Calculated properties

Zn2STe (P-4m2) by PBE -> calculated minimum direct band gap 0.991 eV
MgZnO$_2$ (No. 123), (001) biaxial strain, ε = -1.2% by GW (G0W0@PBE) -> calculated minimum direct band gap 4.677 eV; vs lab value: MgZnO2 (alloy, P63mc): band gap 4.5 eV (film)